crystal & symmetry & case & method & result & experiment \\
\hline
GaS & R-3m & at 4 GPa & HSE06+D3 & computed smallest direct gap 2.797 eV; hole mass (harmonic mean over directions) 0.380 m_e & GaS (3-layer polytype, R-3m): band gap 2.55 eV (film, room-temperature photoluminescence) \\
Cu2ZnGeS4 & Ama2 & -1% biaxial strain in the (001) plane & r2SCAN & computed smallest direct gap 0.696 eV & unstrained Cu2ZnGeS4 (Pmn21): smallest direct gap 2.38 eV (300 K, electrolyte electroreflectance) \\
monoclinic W3Se4STe & Cm, no. 8 & at 4 GPa & GFN1-xTB (tight binding) & computed smallest direct gap 1.253 eV & - \\
rhombohedral MgZn3Se3Te & R3m, no. 160 & - & WC & computed smallest direct gap 0.600 eV & - \\
trigonal CaPbTeO6 & P312, no. 149 & - & HSE06 & computed smallest direct gap 3.645 eV; hole mass (harmonic mean over directions) 4.829 m_e & - \\
rhombohedral CsHgN3O6 & R3, no. 146 & -1.5% biaxial strain in the (0001) plane & HSEsol & computed smallest direct gap 3.574 eV & - \\
cubic Sr4Te3S & Pm-3m, no. 221 & +2% uniaxial strain along [001], other dimensions held & r2SCAN & computed smallest direct gap 2.306 eV & - \\
orthorhombic CCl2F2 & Fdd2, no. 43 & - & evGW@r²SCAN & computed smallest direct gap 11.16 eV & - \\
hexagonal BaGe3O4 & P-62c, no. 190 & +2.4% biaxial strain in the (10-10) plane, other dimensions held & evGW@r²SCAN & computed smallest direct gap 3.857 eV & - \\
B1 YN & - & -1.5% biaxial strain in the (111) plane, other dimensions held & HSE06 & computed smallest direct gap 1.419 eV; energy relative to the unstrained cell 9.179 meV/atom; mean in-plane stress, positive in tension -6.956 GPa & unstrained YN (Fm-3m): smallest direct gap 1.45 eV (powder, optical absorption edge) \\
rhombohedral K4CdCl6 & R-3c, no. 167 & +1.5% biaxial strain in the (0001) plane & revM06 & computed smallest direct gap 7.045 eV & - \\
trigonal Ba5TaSb3O15 & P3m1, no. 156 & on the lattice of Sr5TaSb3O15 & HSE06 & computed smallest direct gap 2.916 eV & - \\
orthorhombic Cd3Zn2Se4Te & Imm2, no. 44 & - & GW (G₀W₀@HSE06) & computed smallest direct gap 1.641 eV & - \\
As5P3 & P1 & P1 order with 42% unlike pairs & HSE06+D3(BJ) & computed smallest direct gap 0.335 eV & - \\
1T-PtS2 & P-3m1 & +2.25% shear strain between [11-20] and [0001] & optB86b-vdW & computed smallest direct gap 0.832 eV & - \\
tetragonal Ag3PS4 & I-42m, no. 121 & -2% biaxial strain in the (001) plane & PBEsol+D3 & computed smallest direct gap 1.391 eV & unstrained Ag3PS4 (Pmn21): band gap 2.43 eV (powder, diffuse reflectance) \\
hexagonal PbS & P6_3mc, no. 186 & - & r²SCAN-L & computed smallest direct gap 0.595 eV & PbS (rocksalt, Fm-3m): smallest direct gap 0.41 eV (300 K) \\
anticotunnite Li2O & - & -1.5% biaxial strain in the (100) plane & PBEsol & computed smallest direct gap 5.967 eV & - \\
alpha-Ga2O3 & R-3c, no. 167 & +4.5% shear strain between [11-20] and [1-100] & HSE06 & computed smallest direct gap 4.709 eV; median energy of the optical transitions 11.89 eV & unstrained Ga2O3 (α (corundum), R-3c): smallest direct gap 5.3 eV \\
monoclinic CsRbK2Pt2Te4 & C2, no. 5 & -0.5% biaxial strain in the (010) plane & optB88-vdW & computed smallest direct gap 1.236 eV & - \\
rhombohedral Pb2SbTaO6 & R-3, no. 148 & at 6 GPa & GW (G₀W₀@PBEsol) & computed smallest direct gap 1.284 eV & - \\
rhombohedral H4SnNCl3 & R3, no. 146 & on the lattice of H4SnNBr3 & PBEsol & computed smallest direct gap 2.635 eV & - \\
NiAs-type BeSe & - & - & WC & computed smallest direct gap 2.409 eV & BeSe (zincblende, F-43m): smallest direct gap 5.5 eV (direct gap at zone centre) \\
tetragonal Cd2GeSiN4 & I-42m, no. 121 & - & vdW-DF-cx & computed smallest direct gap 0.710 eV & - \\